First-principles data

When an Au dopant on a Sn site (Au(Sn)) in a sheet of SnMgTiTe₄ (1 in 4) is calculated with GGA-PBE (remark: doubtful), the vacuum work function is 4.79 eV. When the (111) surface plane of fcc Pd (6.7 Å film) is calculated with GGA-PBEsol, the vacuum work function is 5.40 eV. Measurements on it find a work function of 5.55 eV ((111) face).